Calculations on HgTlSi7As (space group P3m1, no. 156) with r²SCAN+rVV10 yield a density of 4.93 g/cm³, a cohesive energy of 3.93 eV/atom and a states at Fermi level of 0.092 per eV per atom. Calculations on zinc-blende copper(I) bromide with DD-r²SCANH with spin-orbit coupling yield an excess of the least direct gap over the band gap by DD-r2SCANH of 0.00 eV. Calculations on Lu2Bi2Hf3S12 (space group C2/m, no. 12) with DFT-HSE06 yield a calculated band gap of 1.96 eV. Calculations on B1 sodium bromide with DFT-PBE yield a bulk modulus of 19 GPa. As measured, it has a bulk modulus of 20.4 GPa (295 K, average of room-temperature measurements in Landolt-Börnstein). Calculations on fluorite uranium dioxide with r²SCAN+U yield a density of 10.86 g/cm³. As measured, it has a density of 10.96 g/cm³ (fcc, crystal density). Calculations on stumpflite (PtSb) (compare: mixture) with RPBE yield a volume in RPBE of 21.90 Å³ per atom and a formation energy in RPBE of -0.397 eV per atom. Measurements on it find a volume of 20.20 Å³/atom (diffraction) and a formation enthalpy of -105 kJ/mol (298.15 K, direct synthesis calorimetry). With DFT-r2SCAN, we obtain for Sm4Mg14Ni3Cd3 (space group Pm, no. 6) (remark: 4f moments left out) a magnetic moment of 0.00 μB per atom. Calculations on ilmenite-type ZnGeO3 (space group R-3) with DFT-HSE06 yield a calculated least direct gap of 4.61 eV. Calculations on BaMg5Sb4 (space group P-3m1, no. 164) with DFT-r2SCAN yield a formation energy of -0.72 eV per atom. With DFT-r2SCAN, we obtain for CsRbF2 (space group Fd-3m, no. 227) a bulk modulus of 28 GPa. With DFT-PBE, we obtain for Tl2TeBr6 (space group Fm-3m, no. 225) a density of 5.23 g/cm³, an energy above competing phases of 26 meV/atom and a cohesive energy of 2.25 eV/atom. With r²SCAN+rVV10, we obtain for barium orthothiophosphate (space group R-3m, no. 166) a density of 3.72 g/cm³, an energy above competing phases of 41 meV/atom and a cohesive energy of 4.43 eV/atom.